First-principles data

LaScAl2O6 [Imm2, No. 44], under 4.5 GPa pressure; r2SCAN+rVV10; calculated direct band gap 4.236 eV
SnSi2O6 [C222, No. 21]; HSE06@PBE; calculated direct band gap 5.148 eV
Sc2In2AlGaN6 [Pm, No. 6], biaxially strained by +1% in the (010) plane, cell otherwise fixed; PBE; calculated direct band gap 1.577 eV
NaAgClBr [R3m], +3% biaxial strain in the (0001) plane, other dimensions held; HSE06@PBE; calculated direct band gap 3.534 eV
alpha-CsPbCl3; PBEsol; calculated direct band gap 1.828 eV
ScInGaN3 [Imm2, No. 44]; B3LYP; calculated direct band gap 2.981 eV
GaAl2Sb3 [Cc, No. 9]; LAK; calculated direct band gap 1.454 eV
half-Heusler TaFeSb [F-43m, No. 216], uniaxially strained by +1.5% along [110]; GW (G0W0@PBE); calculated direct band gap 0.977 eV
LiAsBr4 [C2/m, No. 12]; HSE06; calculated direct band gap 2.933 eV
Ba2YTaO6 [P4/mmm], +1% uniaxial strain along [110]; HSE06@PBE; calculated direct band gap 4.317 eV; vs observed: unstrained Ba2YTaO6 (Fm-3m): band gap 4.6 eV (powder, diffuse reflectance)
TiS2 [P-3m1, No. 164], at the lattice parameters of HfS2; LDA (remark: doubtful: the gap is so narrow that the bands may be crossed or inverted); calculated direct band gap 0.222 eV
TiSi2O6 [C222, No. 21]; LDA; calculated direct band gap 4.121 eV
2H-WSe2, under 1.5 GPa pressure; PBE; calculated direct band gap 1.603 eV; vs observed: WSe2 (P63/mmc) at ambient pressure: smallest direct gap 1.62 eV (spectroscopic ellipsometry)
SnGe3Se4 [Cm, No. 8], [001], [010] shear strain component = +6.75%; r2SCAN+rVV10; calculated direct band gap 0.399 eV
PbSrHfSnO6 [Pmmm, No. 47], under 9 GPa pressure; HSE06@PBE; calculated direct band gap 4.795 eV
Hf2ZrSiO8 [Cmmm, No. 65]; WC; calculated direct band gap 2.494 eV
ScGa2AlO6 [R3, No. 146]; GW (G0W0@PBE); calculated direct band gap 5.715 eV
GeSi15 [P3m1]; HSE06@PBE; calculated direct band gap 1.570 eV
Ga4Te3Se [P3m1, No. 156], +2.25% (0001) biaxial strain; r2SCAN+D3(BJ); calculated direct band gap 0.327 eV
Mg6ZnO7 [R-3m, No. 166], +1.2% (0001) biaxial strain; LDA; calculated direct band gap 3.292 eV
barium monoferrite (BaFe2S4), uniaxially strained by +2% along [100]; r2SCAN; calculated direct band gap 1.495 eV
In6S7 [P21/m, No. 11]; PBE (remark: doubtful: the gap is so narrow that the bands may be crossed or inverted); calculated direct band gap 0.104 eV; vs observed: band gap 0.93 eV (optical band-edge spectroscopy)
Mg6SnZnSe8 [C2/m, No. 12], -2% (001) biaxial strain; HSE06@PBE; calculated direct band gap 2.143 eV
SnSi3 [R3m]; PW91; calculated direct band gap 0.284 eV
Li2HfO3 [C2/m], +3% biaxial strain in the (001) plane; PBEsol; calculated direct band gap 4.475 eV
RbAuSe [Cmcm]; PBEsol; calculated direct band gap 1.821 eV
K2MgHfO4 [C2/m, No. 12], uniaxially strained by -1% along [001]; PBE0@PBE; calculated direct band gap 6.368 eV
tetragonal SrMoO4, uniaxially strained by +2% along [001]; HSE06@PBE; calculated direct band gap 5.540 eV
ZrTiO4 [P-4m2, No. 115], under 10 GPa pressure; GW (G0W0@PBE); calculated direct band gap 3.990 eV; vs observed: ZrTiO4 (alloy, Pbcn) at ambient pressure: band gap 3.65 eV (diffuse reflectance at room temperature)
wurtzite AlP [P63mc, No. 186], +2% (0001) biaxial strain; HSE06@PBE; calculated direct band gap 2.762 eV; vs observed: unstrained AlP (phase not stated): smallest direct gap 3.62 eV (77 K)
In3AlN4 [Cmmm, No. 65]; r2SCANh; calculated direct band gap 1.374 eV
MgCdCu4Si2Se8 [Pm, No. 6], +2% (001) biaxial strain; PBE; calculated direct band gap 0.625 eV